Formula; Space group; Method; Calculated VBM–CBM gap [eV]; lab value
monoclinic TiTe2; Cm, monoclinic; HSE06+D3(BJ); 0.0; TiTe2 (P-3m1): band gap 0 eV (metallic, no gap)
rhombohedral Al2GaB2As5; R3m, rhombohedral; revTPSS; 0.3; -
triclinic GaZnAgTe3; P1, triclinic; hybrid DFT (HSE06); 0.9; -
LaSc3O6; R3; DFT-PBEsol; 4.3; -